Computed values

[DFT-r2SCAN] Ca1 O3 Pd1 (Cmcm): modulus of rigidity = 82.5 GPa, Young's modulus (Y) = 211 GPa, Poisson ratio (ν) = 0.28, density = 5.76 g/cm³, bulk modulus of elasticity = 160 GPa, universal elastic anisotropy (AU) = 0.53
[DFT-r2SCAN] Ag2 Nb1 S4 V1 (P6̄m2): average partial charge on silver by Bader partitioning = 0.31 e, average partial charge on niobium by Bader partitioning = 1.53 e, average partial charge on vanadium by Bader partitioning = 1.46 e, average partial charge on sulfur by Bader partitioning = -0.90 e
[DFT-r2SCAN] Ga2 Sc3 Zn9 (Immm): R(450 nm) = 49 %, R(550 nm) = 54 %, R(633 nm) = 56 %, R(650 nm) = 57 %
[DFT-r2SCAN] Ni1 Pd3 Sb8 (R3̄): magnitude of e²qQ/h at the Pd site = 38.9 MHz, highest zero-field quadrupole resonance frequency of the Pd nuclei = 11.4 MHz
[r²SCAN+U] Cr2 F11 Fr1 Ra2 (I4/mmm): calculated E_gap = 4.1 eV
[DFT-r2SCAN] Au1 Ge2 Y2 (P4/mbm): Vzz at the Y nucleus = -3.93 ×10²¹ V/m², asymmetry parameter of the electric field gradient at Y = 0.89, Vzz at the Ge nucleus = -14.1 ×10²¹ V/m², asymmetry parameter of the electric field gradient at Ge = 0.10, magnitude of e²qQ/h at the Ge site = 66.8 MHz, highest zero-field quadrupole resonance frequency of the Ge nuclei = 11.1 MHz
[DFT-r2SCAN] F4 H2 Ra1 (Fddd): closest H–F contact distance = 1.14 Å, closest Ra–F contact distance = 2.77 Å
[r²SCAN+rVV10] RbK5I6 (C2/m): average electron effective mass = 0.34 m_e
[DFT-r2SCAN] HgCrNpO6 (C2/c), 237Np Mössbauer spectrum: isomer shift at Np nuclei (NpAl₂ standard) = -56 mm/s
[DFT-r2SCAN] ordered Ba₀.₅Sr₀.₅AuGa (P3̄m1): Vzz at the Ba nucleus = -10.0 ×10²¹ V/m², asymmetry parameter of the electric field gradient at Ba = 0.00, magnitude of e²qQ/h at the Ba site = 57.2 MHz, highest zero-field quadrupole resonance frequency of the Ba nuclei = 28.6 MHz, Vzz at the Sr nucleus = -2.12 ×10²¹ V/m², asymmetry parameter of the electric field gradient at Sr = 0.00
[r²SCAN+rVV10] Cl3 H1 Pb1 (P1̄): Vzz at the Pb nucleus = -12.0 ×10²¹ V/m², asymmetry parameter of the electric field gradient at Pb = 0.70, Vzz at the H nucleus = 1.75 ×10²¹ V/m², asymmetry parameter of the electric field gradient at H = 0.02, magnitude of e²qQ/h at the H site = 0.121 MHz, highest zero-field quadrupole resonance frequency of the H nuclei = 0.091 MHz
[DFT-r2SCAN] Ca2Au6GeSi (Pmmn): resistivity–mean free path product along the worst axis = 29.3 ×10⁻¹⁶ Ω m²
[DFT-r2SCAN] antiperovskite Fe₄N: closest Fe–N contact distance = 1.90 Å, minimum Fe–Fe interatomic distance = 2.68 Å
[r²SCAN+rVV10] Hg2 S8 Sn3 (C2/m): average partial charge on mercury by Bader partitioning = 0.57 e, average partial charge on tin by Bader partitioning = 1.69 e, average partial charge on sulfur by Bader partitioning = -0.78 e
[DFT-r2SCAN] Ga1 Ni4 Sc2 Si3 (P4̄m2): unscreened Drude plasma frequency ħω_p = 4.79 eV, smallest principal value of unscreened ħω_p = 3.91 eV, first (lowest) plasmon energy = 17.38 eV, localized surface plasmon resonance quality factor −ε1/ε2 at 633 nm = 0.10, fraction of incident sunlight absorbed by an opaque specimen = 41 %, luminous transmittance T_lum for a 10 nm thin film = 36 %
[DFT-r2SCAN] Ga2 Ru1 Y2 (C2/m): occupation n_4d per Y atom = 1.9, mean energy of the filled yttrium 4d states measured from the Fermi level = -1.93 eV, occupation n_4d per Ru atom = 7.5, mean energy of the filled ruthenium 4d states measured from the Fermi level = -1.93 eV, occupation n_4s per Ga atom = 1.1, mean energy of the filled gallium 4s states measured from the Fermi level = -6.57 eV
[r²SCAN+rVV10 shifted to the HSE06 gap] C₁₂H₈CdN₈ (C2/c): direct absorption edge (α = 1 μm⁻¹) = 3.34 eV, calculated offset of the absorption onset above the band gap = 0.03 eV, direct absorption edge (α = 10 μm⁻¹) = 3.89 eV, direct absorption coefficient at 589 nm = 0.00 per μm, maximum theoretical PV efficiency for a 0.5-micrometer-thick absorber (direct absorption only) = 1.5 %
[DFT-r2SCAN] Mo1 W8 (I4/mmm): compression modulus = 315 GPa
[DFT-r2SCAN] Ag4 In1 (I4/m): calculated E_gap = 0.0 eV
[DFT-r2SCAN] C1 Mg1 Nb2 (P6₃/mmc): absorption cross section per unit volume of a small sphere in water from 400 to 700 nm = 17 μm²/μm³, absorption cross section per unit volume of a small sphere in water from 700 to 1350 nm = 5.5 μm²/μm³
[DFT-r2SCAN] Co3 Mn1 S4 (P4̄3m): compression modulus = 39 GPa
[r²SCAN+U] BiFeO3 (Pm): largest on-site spin moment (sphere-integrated) = 3.76 μ_B [experiment: BiFeO3 (rhombohedrally distorted perovskite, R3c): ordered moment = 4.11 μB (single crystal, for Fe)]
[DFT-r2SCAN] ThTcAsN (P4/nmm): unscreened Drude plasma frequency ħω_p = 2.83 eV, smallest principal value of unscreened ħω_p = 0.43 eV, first (lowest) plasmon energy = 16.97 eV, fraction of incident sunlight absorbed by an opaque specimen = 58 %, luminous transmittance T_lum for a 10 nm thin film = 24 %, hyperbolic window width = 0.13 eV
[DFT-r2SCAN] Ba1 Pd2 Si1 (R3̄m): interband contribution to ε2 at 3 eV = 5.7, interband contribution to ε2 at 5 eV = 5.5